Task: estimate the DFT (LDA) result for a (100)-oriented surface of PtNiSi₂ (space group Pmn2₁, no. 31) (7.0 Å thick film).
Answer: density of electronic states g(E) within roughly 0.2 eV on either side of the Fermi level 0.401 states/eV per atom

Task: estimate the DFT (LDA) result for ordered Sn₀.₂Si₀.₈C (space group R3m, no. 160).
Answer: a-axis length 3.160 Å and c 38.99 Å

Task: estimate the WC result for the (10-10) surface of Mg2SnS3 (space group P-3m1) (13.1 Å film).
Answer: VBM depth below vacuum 4.17 eV

Task: estimate the r²SCAN+D3(BJ)-ATM result for a free-standing 2D crystal of thallous oxide.
Answer: VBM depth below vacuum 5.01 eV

Task: estimate the DFT (LDA) result for a sheet of Sc2Ge2S5 (space group P-3m1) (2 layers).
Answer: calculated band gap 0.91 eV

Task: estimate the DFT-PBEsol result for a (112̄0)-oriented surface of GaAlNAs (space group P3m1, no. 156) (3.6 Å thick film).
Answer: VBM depth below vacuum 5.51 eV

Q: What does DFT-PBEsol give for the (010) surface of LiB2C4 (space group Amm2) (7.9 Å film)?
A: The γ_surf is 3.64 J/m².

Task: estimate the WC result for a (100)-oriented surface of WMoGe₂Si₂ (space group C2/m, no. 12) (8.0 Å thick film) (remark: doubtful: it includes the strain energy of another functional's geometry).
Answer: γ_surf 2.01 J/m²

Task: estimate the PET-OMat-S (machine-learned potential) result for CoAgAl₂ (space group P4/mmm, no. 123).
Answer: ΔHf -0.33 eV/atom

Q: What does DFT-PBEsol give for the (010) surface of TiVSi4 (space group Amm2) (6.9 Å film) (remark: doubtful: it includes the strain energy of another functional's geometry)?
A: The γ_surf is 1.98 J/m².

Q: What does DFT-PBE give for a (100)-oriented surface of MnP-type nickel monosilicide (7.6 Å thick film)?
A: The vacuum work function is 4.73 eV.
In experiments on NiSi (Pnma), the work function is 4.82 eV.

Q: What does DFT-PBE give for a (100)-oriented surface of ordered Ge₀.₅Si₀.₅O₂ (space group Cmmm, no. 65) (9.2 Å thick film)?
A: The conduction band minimum below the vacuum level is 5.42 eV.

Q: What does DFT-PBEsol give for Al3BNP3 (space group Amm2) (remark: doubtful)?
A: The Voigt–Reuss–Hill shear modulus is 68.79 GPa, the aggregate Young's modulus Y (VRH) is 173.1 GPa, the VRH Poisson's ratio is 0.258, the Vickers hardness predicted by an empirical model is 10.39 GPa, the longitudinal sound speed in the polycrystalline material is 8.882 km/s and the transverse wave speed cT in a polycrystalline solid is 5.070 km/s.

Q: What does DFT-PBEsol give for YNiRh₄ (space group Cmmm, no. 65)?
A: The average volume per atom is 15.6 A^3/atom.

Task: estimate the DFT-PBEsol result for a (101̄0)-oriented surface of Mg₂ZnO₃ (space group P3̄m1, no. 164) (10.4 Å thick film).
Answer: γ_surf 2.69 J/m²

Q: What does DFT-PBEsol give for a (001) surface slab of zirconium orthogermanate (≈11 Å thick, O → S substitution at the outermost O sites)?
A: The VBM depth below vacuum is 6.04 eV.

Q: What does PET-MAD-S 1.6+D3(BJ) (machine-learned potential) give for Sc5In3N8 (space group Cmm2)?
A: The average volume per atom is 11.7 A^3/atom.

Task: estimate the DFT-PBE result for ordered Sn₀.₅Ge₀.₅ (space group R3̄m, no. 166).
Answer: a-axis length 4.390 Å, c 21.50 Å, mass density 5.311 g/cm3, average nearest-neighbour interatomic distance 2.595 Å and closest contact distance among atoms other than hydrogen 2.500 Å

Q: What does DFT-PBE give for the (001) surface of Ta2NbSi6 (space group C222) (13.2 Å film)?
A: The vacuum work function is 4.21 eV.

Task: estimate the DFT (LDA) result for a sheet of SnGeSe2 (space group Pmc21) (1 layer).
Answer: calculated band gap 0.96 eV

Task: estimate the DFT-PBE result for a (110)-oriented surface of beta-mercuric sulfide (space group F4̄3m, no. 216) (4.2 Å thick film) (remark: doubtful: it includes the strain energy of another functional's geometry).
Answer: γ_surf 0.11 J/m²

Task: estimate the PBE0@PBE result for a (001)-oriented surface of yttrium orthoniobate (space group P2/c, no. 13) (8.0 Å thick film).
Answer: conduction band minimum below the vacuum level 2.53 eV

Q: What does DFT-r2SCAN give for a N-on-O substitution (N_O) in lithia (space group R3̄m, no. 166) (25% N doping, +2% biaxial strain in the (111) plane)?
A: The a-axis length is 3.291 Å, the c is 8.081 Å, the doped-site bond distance d_avg, averaged over the 8 nearest neighbours is 2.044 Å and the atomic volume change ΔΩ/Ω0 is 3.218 %.

Task: estimate the DFT (LDA) result for a free-standing 2D crystal of MoSeTe (space group P3̄m1, no. 164) (1L nanosheet).
Answer: hole eff. mass (directional harmonic avg.) 0.855 m₀

Q: What does DFT-r2SCAN give for a neutral Al vacancy in ScBi2AlO6 (space group R3) (40-atom cell) (remark: doubtful)?
A: The total magnetization of the cell is 0.973 μ_B.

Q: What does DFT-PBE give for a free-standing 2D crystal of InSbSe₃?
A: The conduction band minimum below the vacuum level is 5.15 eV.

Q: What does DFT (LDA) give for fcc indium metal?
A: The density of electronic states g(E) within roughly 0.4 eV on either side of the Fermi level is 0.433 states/eV per atom.

Q: What does WC give for Al substituting for Pb in a sheet of PbO (25% Al)?
A: The total magnetization of the cell is 1 μ_B and the largest single-site spin moment (m_max) is 0.571 μ_B.

Task: estimate the DFT (LDA) result for a (110)-oriented surface of CsCl-type cerium monotelluride (8.0 Å thick film).
Answer: magnetic moment 0.64 Bohr magnetons per atom

Task: estimate the HSE06@PBE result for a (112̄0)-oriented surface of CdZnSSe (space group P3m1, no. 156) (4.1 Å thick film).
Answer: calculated band gap 3.43 eV
Experiment gives Cd0.5Zn0.5S0.5Se0.5 (wurtzite, P63mc) a band gap of 2.45 eV (film, 300 K, optical transmission).

Task: estimate the DFT-PBEsol result for the (001) surface of HfWO4 (space group P21) (10.3 Å film).
Answer: average nearest-neighbour interatomic distance 2.005 Å, geometric slab thickness excluding atomic radii 9.365 Å and minimum nearest-neighbour distance 1.912 Å

Task: estimate the MACE-MPA-0+D3(BJ) (machine-learned potential) result for Cd₂HfGeO₆ (space group R3, no. 146).
Answer: C44 82.92 GPa, highest phonon frequency at q = 0 for the cell used in the calculation 745.4 cm^-1, VRH Poisson's ratio 0.290, longitudinal sound speed in the polycrystalline material 5.870 km/s, transverse wave speed cT in a polycrystalline solid 3.191 km/s and Debye temperature from elastic wave velocities 467.9 K